Calculated properties

[DFT-HSE06] Zn4SeS3Br4 (P1): calculated band gap = 3.1 eV
[DFT-PBEsol] AlB2 (P6/mmm), -1% uniaxial strain along [0001]: lowest zone-center optical phonon frequency (negative if imaginary) = 312.0 cm⁻¹
[PET-OMat-S (machine-learned potential)] AlIn3Se4 (Pm-3m): VRH shear modulus G = 17.83 GPa, VRH-averaged elastic modulus E = 48.82 GPa, elastic constant C11 = 83.61 GPa, elastic constant C12 = 51.27 GPa, elastic constant C44 = 19.04 GPa, Poisson's ratio (Voigt–Reuss–Hill average) = 0.369
[PET-MAD-S 1.6 (machine-learned potential)] Rb3KSe2 (P-4m2): cell volume per atom = 42 Å3/atom
[DFT-r2SCAN] GeSiC2 (R3m), +3.6% shear strain between [1-100] and [0001]: average nearest-neighbor distance = 1.770 angstrom, distance from silicon to the closest atom in its first coordination shell = 1.921 angstrom, largest Si–ligand distance in the first coordination shell = 1.942 angstrom
[SevenNet-0+D3(BJ) (machine-learned potential)] Ga2PbBr6 (R3), -1.5% biaxial strain in the (0001) plane: E(ε) − E(0) = 1.318 meV atom⁻¹, mean biaxial stress (tension positive) = -0.457 GPa
[PET-MAD-S 1.6 (machine-learned potential)] Na2GaF5 (P4/mmm) (remark: without LO-TO splitting): ω_max(Γ) = 659 cm⁻¹
[rVV10] Ta2Sn2S7Se (P3m1): DOS within ~0.4 eV of E_F = 0.349 states/eV per atom, VRH shear modulus G = 23.99 GPa, VRH-averaged elastic modulus E = 60.27 GPa, elastic constant C11 = 129.5 GPa, elastic constant C12 = 36.07 GPa, elastic constant C13 = 14.77 GPa
[MACE-MPA-0 (machine-learned potential)] Mg3ZnSi2O8 (Cm) (remark: without LO-TO splitting): ω_max(Γ) = 813 cm⁻¹
[SG4] ZnLa3O (Pm-3m) (remark: doubtful): DOS within ~0.2 eV of E_F = 0.634 states/eV per atom
[r2SCAN+D3(BJ)] Mg2YSbO6 (R-3): E_f = -2.8 eV/atom
[SevenNet-l3i5 (machine-learned potential)] Nb2MnVPt4 (Cmmm): B_0 = 211 GPa
[optB86b-vdW] wurtzite CdSe (P63mc): cell volume per atom = 29 Å3/atom [expt.: volume 28.05 Å³/atom (diffraction)]
[DFT (LDA)] 2H-AuAlO2 (P6_3/mmc), on the lattice of InAlO2: calculated band gap = 0.2 eV
[MS2] ScRh2NiB (P4/mmm) (remark: doubtful: it includes the strain energy of another functional's geometry): E_f = -0.6 eV/atom
[DFT-r2SCAN] RuIn2 (Fddd): calculated band gap = 0.0 eV
[DFT (LDA)] Hf3SSeTe4 (P3m1) (remark: doubtful: it includes the strain energy of another functional's geometry): E_f = -1.0 eV/atom
[SCAN] WAs2 (P-6m2): calculated band gap = 0.0 eV
[DFT-HSE06] CsBa2O6At (R-3): elastic Debye temperature θ_D = 216.0 K
[PET-OMAD-S (machine-learned potential)] ScPtAs (F-43m): E_f = -1.1 eV/atom
[r2SCAN+SOC] Mg2Hg3S5 (R-3m): cell volume per atom = 20 Å3/atom
[sX-LDA] CaPtAl3 (I4mm): cell volume per atom = 19 Å3/atom
[DFT-r2SCAN] Ni4AuAl3 (P4/mmm): E_f = -0.5 eV/atom
[GFN1-xTB (tight binding)] Si3Ge2Sn (P3m1) (remark: without LO-TO splitting): ω_max(Γ) = 433 cm⁻¹
[DFT (LDA)] C15 NbCr2 (Fd-3m), +1.5% biaxial strain in the (001) plane, other dimensions held: DOS within ~0.2 eV of E_F = 1.225 states/eV per atom
[DFT (LDA)] Cu3Au-type MnNi3: total magnetic moment per atom = 1.1 μ_B/atom [expt.: saturation moment per atom 1.1 μB (Cu3Au(L1_2) type, ordered, extrapolated to 0 K, highest reported value)]
[r2SCAN+D3(BJ)-ATM] ScY2AlO6 (C2/m): hole effective mass m_h* harmonically averaged over directions = 1.076 m_e
[DFT-r2SCAN] Na3Ir3SeS5 (Cm) (remark: doubtful): hole effective mass m_h* harmonically averaged over directions = 0.948 m_e
[DFT-r2SCAN] Nb5Ga (P2/m), -0.75% uniaxial strain along [100]: a-axis lattice constant = 4.439 angstrom, b = 3.452 angstrom, c-axis lattice parameter = 7.187 angstrom, density = 8.471 g/cm^3, average nearest-neighbor distance = 2.798 angstrom, distance from niobium to the closest atom in its first coordination shell = 2.784 angstrom
[DFT-HSE06] PtMgIn (F-43m): calculated band gap = 0.0 eV
[LAK] K3RbS2 (P-4m2), at 0.5 GPa: calculated band gap = 2.6 eV
[r2SCAN+D3(BJ)] ZrSn3S8 (R-3m): hole effective mass m_h* harmonically averaged over directions = 1.002 m_e